Computed values

rock-salt scandium monoselenide, (001) surface, thickness t = 16.2 Å; DFT-r2SCAN (remark: doubtful: it includes the strain energy of another functional's geometry); γ_surf 0.3 J m-2
Si2CGe in P3m1; DFT-PBE; density of states N(E) averaged over approximately EF ± 0.4 eV 0.211 states/eV per atom
wurtzite SiGe in P63mc, (11-20) surface, 5.9 Å film, hydrogen-capped; DFT-r2SCAN; excess energy per unit surface area vs. the bulk and free H₂ molecules 0.237 J m-2
Cd2 Pb3 Se5 in No. 12; DFT-PBEsol; theoretical band gap Eg 0.3 eV
Fe2CoPd in P4/mmm, (110) surface, 3.8 Å film; DFT-PBEsol; density of states N(E) averaged over approximately EF ± 0.2 eV 0.906 states/eV per atom; largest local magnetic moment (spin contribution) 2.907 Bohr magnetons
B2 TiCo in Pm-3m, (110) surface, 6.3 Å film; DFT-r2SCAN (remark: doubtful); density of states N(E) averaged over approximately EF ± 0.2 eV 0.633 states/eV per atom; degree of spin polarisation around EF 0.13 %; largest local magnetic moment (spin contribution) 1.303 Bohr magnetons
Ge1 Pt1 Zr1 in No. 216; DFT-PBEsol; a 6.128 angstrom; crystallographic density Dx 10.36 g/cm3; avg. NN distance rNN 2.654 angstrom; avg. distance from Zr to its 4 NNs 2.654 angstrom
Cu3 Sn1 in No. 59; DFT (LDA); cell volume per atom 13 A^3/atom; vs observed: volume 14.05 Å³/atom (diffraction)
C11b tungsten disilicide; AM05; density of states N(E) averaged over approximately EF ± 0.2 eV 0.087 states/eV per atom
Al10 Cu1 Li1 O16 in No. 10; MACE-MPA-0 (machine-learned potential); cell volume per atom 9 A^3/atom
ordered MoS₀.₅SeTe₀.₅ in No. 156, neutral V_Se center (site 2 of 2), calculated in a cell of 24 atoms; DFT-r2SCAN (remark: doubtful); total magnetic moment per cell 0.112 Bohr magnetons; largest local magnetic moment (spin contribution) 0.035 Bohr magnetons
Co1 Ge2 Ni1 in No. 26; PET-OMat-S (machine-learned potential); formation energy from the elements -0.3 eV/atom
Hf1 O4 W1 in No. 47, (100) surface, thickness t = 7.6 Å; DFT-PBEsol; avg. NN distance rNN 1.948 angstrom; geometric slab thickness excluding atomic radii 6.381 angstrom; shortest nearest-neighbor distance 1.889 angstrom
CdI2-type tin diselenide, two-dimensional crystal, N = 5 layers; DFT (LDA); IP 6.0 eV
Ni1 S2 Ti1 in No. 44, (010) surface, thickness t = 5.6 Å; DFT-PBEsol; γ_surf 1.9 J m-2
boron nitride (BN) in No. 42, two-dimensional crystal, 1 monolayer; DFT-PBE; IP 5.8 eV
ordered Ta₀.₅Nb₀.₅N in No. 25, (010) surface, thickness t = 13.2 Å; DFT-PBEsol; work function φ 4.3 eV
Ge1 Sn1 W1 in No. 12, (100) surface, thickness t = 13.0 Å; DFT-r2SCAN; work function φ 4.5 eV
NiAs-type manganese selenide in No. 194, Co_Mn center, 1 of 18 replaced; DFT-PBE (remark: doubtful: the moment doesn't fit the electron count, so bands are partly filled on this k-mesh); total magnetic moment per cell 2.54 Bohr magnetons; largest local magnetic moment (spin contribution) 4.034 Bohr magnetons
In1 Nb2 S4 Sc1 Se4 in No. 8, two-dimensional crystal, 1 monolayer; r2SCAN+rVV10; work function φ 5.7 eV
Al2 Ga1 Ni2 in No. 156, (112̄0) surface, thickness t = 4.0 Å; SevenNet-0 (machine-learned potential); γ_surf 1.2 J m-2
Zn2STe in R3m, Al substituting for Zn (next to 3 S and 1 Te), 1 in 14; DFT-PBEsol; a 4.086 angstrom; c-axis lattice parameter 19.79 angstrom; average distance from the impurity site to the 4 nearest atoms 2.442 angstrom; relative change in volume per atom 1.424 %
GaAlO3 in R32, neutral O vacancy (site 2 of 2), 40-atom cell, from the pure elements; PBEsol+D3(BJ) (remark: doubtful: it includes the strain energy of another functional's geometry); formation energy E_f 6.7 eV
ordered Cd₀.₂Zn₀.₈Se in No. 119, (100) surface, thickness t = 6.0 Å; PET-OMat-S (machine-learned potential); γ_surf 0.3 J m-2